{"compound": "Nb₆CN₂", "system": "slab model of the (101̄0) surface, ~9 Å thick, indexed on the ordered crystal's axes, outermost Nb replaced by Ti", "method": "HSE06 hybrid DFT", "calculated bandgap [eV]": 0.00}
{"compound": "GaAlP₂", "space_group": "R3̄m", "system": "(112̄0) slab, slab thickness = 9.6 Å", "method": "r2SCAN+D4", "electron affinity (EA) [eV]": 4.25}
{"compound": "LaAuS₂", "space_group": "Pc", "method": "HSE06 hybrid DFT", "cell parameter a [Å]": 4.476, "b lattice parameter [Å]": 9.286, "lattice constant c [Å]": 7.144}
{"compound": "YRuZn2", "space_group": "I4/mmm", "system": "(100) surface, 8.0 Å film", "method": "r2SCAN meta-GGA", "WF [eV]": 3.63}
{"compound": "TiNi2ZnAl4", "space_group": "C2/m", "system": "Hf substituting for Ti, 1 in 4", "method": "DFT (PBEsol)", "cell parameter a [Å]": 5.545, "b lattice parameter [Å]": 5.545, "lattice constant c [Å]": 7.610, "average distance from the impurity site to the 12 nearest atoms [Å]": 2.824, "ΔV_atom/V_atom [%]": 1.288}
{"compound": "Fe₂PtNi", "space_group": "R3̄m", "system": "(101̄0) slab, slab thickness = 4.5 Å", "method": "HSE06 hybrid DFT", "remark": "doubtful: it includes the strain energy of another functional's geometry", "γ_surf [J/m2]": 1.71}
{"compound": "La₂CoPdC", "space_group": "P4/mmm", "system": "Ag-on-Pd substitution, 1 of 6 replaced", "method": "DFT (PBEsol)", "density of states within about 0.4 eV of the Fermi energy [states/eV per atom]": 0.559}
{"compound": "Ga₃Al₂P₄Sb", "space_group": "Imm2", "system": "(010) slab, slab thickness = 5.9 Å", "method": "HSE06 hybrid DFT", "WF [eV]": 5.01}
{"compound": "Ta₂W₅", "space_group": "R3̄m", "system": "(0001) slab, slab thickness = 12.9 Å", "method": "MACE-MPA-0 (machine-learned potential)", "γ_surf [J/m2]": 3.72}
{"compound": "Pd₃Ni₇", "space_group": "P6̄m2", "method": "PBEsol+DMFT", "long-time d-shell moment in the paramagnet (maximum over sites) [Bohr magnetons]": 0.524, "maximum instantaneous local moment of a d shell [Bohr magnetons]": 1.057}
{"compound": "La2ZnGe", "space_group": "Fm-3m", "system": "Ca substituting for La, 1 in 16", "method": "r2SCAN meta-GGA", "density of states within about 0.4 eV of the Fermi energy [states/eV per atom]": 0.663}
{"compound": "Ga₂AlB₂As₅", "space_group": "Cm", "system": "Te-on-B substitution (site 1 of 2), 1 of 12 replaced", "method": "r2SCAN+D4", "remark": "doubtful", "energy of substitution [eV]": 2.41}
{"compound": "Ba₄BiSe₂", "space_group": "I4₁/amd", "system": "neutral Se-site vacancy, 28-atom simulation cell", "method": "r2SCAN meta-GGA", "mean outward displacement of first-shell atoms from the defect site [Å]": 0.012, "maximum atomic displacement in the host lattice [Å]": 0.050}
{"compound": "Sr₃Ta₄O₁₂", "space_group": "Im3̄", "system": "neutral B in an interstitial position, 38-atom simulation cell", "method": "r2SCAN meta-GGA", "density of states within about 0.4 eV of the Fermi energy [states/eV per atom]": 0.154}
{"compound": "Mn₄SiGe₃", "space_group": "R3", "method": "r2SCAN meta-GGA", "remark": "doubtful", "energy of mixing ΔE_mix (reference states: MnSi and MnGe, both in space group P213) [meV/atom]": 22.80}
{"compound": "RbKAlF5", "space_group": "Pmmm", "system": "O substituting for F (2-fold site), 1 in 20", "method": "r2SCAN+D3(BJ)", "total magnetic moment per cell [Bohr magnetons]": 1, "maximum spin magnetic moment on a single atom [Bohr magnetons]": 0.778}
{"compound": "Ca₂MgRh₃", "space_group": "P6₃/mmc", "system": "(101̄0) slab, slab thickness = 9.5 Å", "method": "r2SCAN meta-GGA", "density of states within about 0.2 eV of the Fermi energy [states/eV per atom]": 0.673}
{"compound": "MgZn₃O₄", "space_group": "P2₁/m", "system": "(010) slab, slab thickness = 4.5 Å", "method": "EV93", "calculated bandgap [eV]": 0.00, "experiment": "MgZn3O4 (alloy, P63mc): band gap = 3.83 eV (film, optical absorption)"}
{"compound": "ScNi₄Ga", "space_group": "F4̄3m", "system": "Mn-on-Ni substitution, 1 of 16 replaced", "method": "SevenNet-l3i5 (machine-learned potential)", "energy of substitution [eV]": 0.33}
{"compound": "Ta₅VMo₄", "space_group": "P4/mmm", "system": "(110) slab, slab thickness = 6.8 Å", "method": "r2SCAN meta-GGA", "density of states within about 0.2 eV of the Fermi energy [states/eV per atom]": 1.062}
{"compound": "HfZrTiPtAu2Al3", "space_group": "Pm", "method": "PET-OMAD-S (machine-learned potential)", "formation energy [eV per atom]": -0.75}
{"compound": "Sr2Ca6IrPd", "space_group": "Fm-3m", "system": "neutral Ir-on-Ca antisite, 40-atom cell", "method": "HSE06 hybrid DFT", "density of states within about 0.4 eV of the Fermi energy [states/eV per atom]": 0.591}
{"compound": "Cu₂SnBr₆", "system": "neutral Sn on the Cu site in a sheet, 36-atom simulation cell", "method": "r2SCAN meta-GGA", "vertical distance between the top and bottom atoms [Å]": 3.377, "mean outward displacement of first-shell atoms from the defect site [Å]": 0.110, "maximum atomic displacement in the host lattice [Å]": 0.220}
{"compound": "SnGe2SSe2", "space_group": "P3m1", "method": "r2SCAN meta-GGA", "formation energy [eV per atom]": -0.24}